Mg$_6$SnSiNF [F$\bar{4}$3m], uniaxial [111] strain of -2.4% by revTPSS → mean atomic volume 16.3 Å³/atom
MgCdHg$_2$Te$_4$ [Pmm2] by SCAN+rVV10 → mean atomic volume 33.8 Å³/atom
Au7Ni2In2 [C2/m] by DFT (PBEsol) → mean atomic volume 17.8 Å³/atom
Mg$_2$ZnCoF$_8$ [P$\bar{1}$] by DFT (PBEsol) → mean atomic volume 11.2 Å³/atom
Hf2ZrSe4Te2 [C2/m] by rev-vdW-DF2 → mean atomic volume 27.1 Å³/atom
Ge$_2$Ga$_2$S$_5$ [P$\bar{3}$m1], -2.4% equibiaxial strain in (0001) by rev-vdW-DF2 → mean atomic volume 18.7 Å³/atom
Mn$_2$Ni$_4$PtPd [Pmmm] by MACE-MPA-0 (machine-learned potential) → mean atomic volume 12.8 Å³/atom
Zn$_3$SnHg$_2$S$_6$ [P1] by DFT (PBEsol) → mean atomic volume 22.9 Å³/atom
Sn$_5$Se$_6$ [C2/m] by DFT (PBEsol) → mean atomic volume 26.8 Å³/atom
CoCuAs [P4/nmm] by PET-OMat-S (machine-learned potential) → mean atomic volume 13.3 Å³/atom
ordered Zr$_{0.2}$Ti$_{0.8}$Se$_2$ [P$\bar{3}$m1], at p = 3 GPa by r²SCAN+D3(BJ) → mean atomic volume 21.0 Å³/atom
Ca2BiNbO6 [C2/m], -3% uniaxial strain along [010] by SevenNet-0 (machine-learned potential) → mean atomic volume 14.2 Å³/atom
ordered Cd$_{0.4}$Hg$_{0.6}$S [R3m], uniaxial [1$\bar{1}$00] strain of +2.4% by DFT (PBEsol) → mean atomic volume 25.4 Å³/atom
Y$_2$CuZn$_4$Ga$_3$ [P$\bar{4}$m2], +1% equibiaxial strain in (100) by hybrid DFT (HSE06) → mean atomic volume 18.3 Å³/atom
Ge3Si [Imm2] by GFN1-xTB (tight binding) → mean atomic volume 23.7 Å³/atom
In$_3$GaAs$_3$P [Cm] by DFT (r2SCAN) → mean atomic volume 26.3 Å³/atom
ordered InP$_{0.25}$Sb$_{0.75}$ [R3m], uniaxial [0001] strain of -1.5% by PET-OMat-S (machine-learned potential) → mean atomic volume 33.6 Å³/atom
Ti$_2$CrN$_3$ [I4/mmm] by DFT (PBEsol) → mean atomic volume 9.0 Å³/atom
Hf$_3$Nb$_3$Pt$_2$ [Pmm2], uniaxial [010] strain of -3% by hybrid DFT (HSE06) → mean atomic volume 17.9 Å³/atom
ordered TiS$_{0.5}$Se$_{1.5}$ [Pmm2] by rVV10 → mean atomic volume 22.1 Å³/atom
BeHgZn3Se5 [Imm2] by SCAN+rVV10 → mean atomic volume 22.4 Å³/atom
NdCuGa$_3$ [I4mm] by hybrid DFT (HSE06) → mean atomic volume 18.6 Å³/atom; vs experiment: volume = 18.39 Å³/atom (293 K, diffraction)
trinickel aluminide [Cmmm] by DFT (PBEsol) → mean atomic volume 11.0 Å³/atom
C$_{12}$H$_6$Se$_6$ [C2/c] by r²SCAN+D4 → mean atomic volume 15.3 Å³/atom; vs experiment: volume = 16.01 Å³/atom (295 K, diffraction)